DFT results

Within GGA-PBEsol, FeB-type YPt is found to have a formation enthalpy of -1.2 eV atom⁻¹. Measurements on it find a formation enthalpy of -208 kJ/mol (powder, direct synthesis calorimetry at 1473 K). Zn3Ta2O8 (space group C2/c) was studied in r2SCAN+rVV10, where its electron band mass equals 0.82 m_e.